mBEEF predicts that rhombohedral tantalum carbide Ta₂C [R3̄m] (lattice parameters set to Zr₂C values) has a calculated band gap of 0.00 eV. When unstrained Ta2C (hexagonal) is measured, the band gap is 0 eV (metallic, no gap).
MS-B86bl predicts that tetragonal manganese telluride MnTe [P4₂/mnm] (remark: not the ground state) has a calculated band gap of 0.58 eV. Measurements on MnTe (P63/mmc) find a band gap of 1.3 eV (roughly, an indirect gap, at liquid-helium temperature, on a bulk sample).
HSE06 predicts that LaAu2Cu2 [I4/mmm] has a calculated band gap of 0.00 eV.
DD-RSH-CAM+SOC gives t-ZrO₂ (+4.5% shear deformation between [100] and [001]) (remark: doubtful: the k-points may have missed a band edge, or a crossing of bands) a calculated band gap of 6.85 eV. When unstrained ZrO2 (tetragonal, P42/nmc) is measured, the band gap is 5.8 eV.
LDA (VWN) gives SrFeRhP2 [I-4m2] a calculated band gap of 0.00 eV.
HISS gives tetragonal Sc-Hf-Ir compound ScHf₂Ir₃ [P4/mmm] a calculated band gap of 0.00 eV.
LDA predicts that tetragonal yttrium cobalt platinum boride Y₂CoPtB [P4/mmm] has a calculated band gap of 0.00 eV.
PBEsol predicts that rhombohedral Ca₂NF [R3̄m] has a calculated band gap of 2.08 eV.